First-principles data

| formula | symmetry | system | method | volume per atom [Å³/atom] | lab value |
|---|---|---|---|---|---|
| CrVO4-III | - | - | r2SCAN | 12 | volume = 11.38 Å³/atom (diffraction) |
| TiMoCu | F-43m | - | r2SCAN | 18 | - |
| NiAs-type MoN | - | uniaxial strain ∥ [1-100]: -4.5% | PET-OMAD-S (machine-learned potential) | 10 | unstrained MoN (P63mc): volume = 10.01 Å³/atom (diffraction) |
| hexagonal ZrNbN2 (zirconium niobium nitride) | P-6m2 | - | PBE | 13 | - |
| antifluorite Mg2Ge | - | - | TPSS | 22 | - |
| beta-BiI | - | +1% (100) biaxial strain | r2SCAN+D3(BJ) | 41 | unstrained BiI (C2/m): volume = 39.78 Å³/atom (diffraction) |
| FeB-type YCu | - | - | PBEsol | 21 | - |
| trigonal YInAlN3 (yttrium indium aluminum nitride) | P3m1 | -2% (0001) biaxial strain | MACE-MPA-0 (machine-learned potential) | 12 | - |